Simulation summary

compound & symmetry & case & method & remark & result & lab value \\
\hline
AuIn8 & I4/mmm, tetragonal & (1 0 1) slab, 8.2 Å thin film & MS-B86bl & doubtful: it includes the strain energy of another functional's geometry & surface energy per unit area 0.31 J m-2 & - \\
copper(II) niobate & P-1, triclinic & silver on the copper site, 1 of 4 replaced & PBEsol & not the ground state & energy of substitution 0.83 eV & - \\
rubidium iodate & Pmn2_1, orthorhombic & phosphorus on the oxygen site (2-fold site), 1 of 24 replaced & PBEsol+D3 & - & computed width of the largest electronic gap close to EF 1.669 eV; computed HOMO-LUMO energy gap ΔEHL 0.249 eV & undoped RbIO3 (R3m): band gap 4.0 eV (powder) \\
BeLa3CrS7 & P6_3, hexagonal & neutral oxygen interstitial, 24-atom simulation cell & AM05+U & not the ground state & M_tot per cell 5.999 μ_B; largest local magnetic moment (spin contribution) 3.181 μ_B & - \\
Ge3Bi2S6 & Cm, monoclinic & chlorine on the sulfur site (site 3 of 6), 1 of 18 replaced & HSE06 & - & average DOS within approximately ±0.4 eV of the Fermi level 0.144 states/eV per atom & - \\
RhZnSb & F-43m, cubic & (1 1 0) slab, 12.8 Å thin film & MVS & - & average DOS within approximately ±0.2 eV of the Fermi level 0.492 states/eV per atom & - \\
Pd4Pt5 & I4/mmm, tetragonal & - & HSE06 & - & ΔEf -0.02 eV per atom & - \\
Sc2HfTaC4 & P2/m & neutral Sc vacancy (site 1 of 2), 32-atom cell & PBEsol & - & average DOS within approximately ±0.4 eV of the Fermi level 0.388 states/eV per atom & - \\